DFT results

PBEsol run on CaVAsBr [Pmm2, no. 25] finished: volume = 24.0 Å³/atom
PBEsol run on Cd5S2Se2Te [I-4m2, no. 119] finished: volume = 27.9 Å³/atom
PBE run on InScNP [P3m1, no. 156] finished: volume = 19.8 Å³/atom
PBEsol run on NbCoAl2 [P4/mmm, no. 123], antiferromagnetic order between adjacent (001) planes finished: volume = 14.1 Å³/atom
r2SCAN run on KLaSn2O6 [P4/mmm], at 5 GPa finished: volume = 13.1 Å³/atom
PET-OMAD-S+D3(BJ) (machine-learned potential) run on AlGa3B4N4Sb4 [P-6m2, no. 187] finished: volume = 16.0 Å³/atom
LDA run on Nb3V3Sn2 [R32, no. 155], biaxial ε∥ = -0.8%, (0001) plane finished: volume = 16.1 Å³/atom
r2SCAN run on CsCl-type lithium auride, biaxial ε∥ = +1%, (111) plane (remark: doubtful) finished: volume = 14.8 Å³/atom
LDA run on Cd3ZnSeTe3 [R3m], at 1.5 GPa finished: volume = 29.5 Å³/atom
PBEsol run on AgCuPtSn [F-43m, no. 216] finished: volume = 16.0 Å³/atom
PBE run on willemite-II silicon nitride finished: volume = 9.8 Å³/atom [measured: Si3N4 (P63/m): volume = 10.42 Å³/atom (diffraction)]
PET-OMat-S (machine-learned potential) run on Cs3CuF5 [P4/mbm, no. 127], under uniaxial strain of +1.5% in the [110] direction finished: volume = 23.8 Å³/atom
PET-OMat-S (machine-learned potential) run on ordered W0.75Mo0.25O3 [P4mm, no. 99], biaxial ε∥ = -1%, (001) plane finished: volume = 14.2 Å³/atom
WC run on NiCu7 [Fm-3m, no. 225], biaxial ε∥ = +2%, (001) plane finished: volume = 11.2 Å³/atom
MACE-MPA-0 (machine-learned potential) run on GeSi11 [Cm, no. 8], biaxial ε∥ = -1.6%, (001) plane finished: volume = 20.4 Å³/atom
PBE run on TiCr3N4 [Pm-3m, no. 221] finished: volume = 9.1 Å³/atom
r2SCAN run on PtS [P42/mmc], -0.75% biaxial strain in the (001) plane finished: volume = 18.5 Å³/atom [measured: unstrained PtS (P42/mmc): volume = 18.36 Å³/atom (diffraction)]
PBE run on BaPbO3 (barium metaplumbate) [Imma, no. 74], under uniaxial strain of -1% in the [100] direction finished: volume = 16.3 Å³/atom [measured: unstrained BaPbO3 (Imma): volume = 15.44 Å³/atom (diffraction)]
PET-OMat-S (machine-learned potential) run on ordered In0.25Al0.75N [P3m1, no. 156] finished: volume = 11.9 Å³/atom
MACE-MPA-0 (machine-learned potential) run on PbMg4Se5 [Imm2, no. 44] finished: volume = 29.4 Å³/atom
PBE run on YMn2O4 [C2/c, no. 15], biaxial ε∥ = +1%, (001) plane (remark: not the ground state) finished: volume = 13.3 Å³/atom
PBE run on LaSi2 [P6/mmm] finished: volume = 21.9 Å³/atom
rev-vdW-DF2 run on 2H-tungsten diselenide, under an applied pressure of 6 GPa finished: volume = 18.8 Å³/atom [measured: WSe2 (P63/mmc) at ambient pressure: volume = 20.15 Å³/atom (diffraction)]
MACE-MPA-0 (machine-learned potential) run on NbCrSi [P-62m, no. 189] finished: volume = 14.1 Å³/atom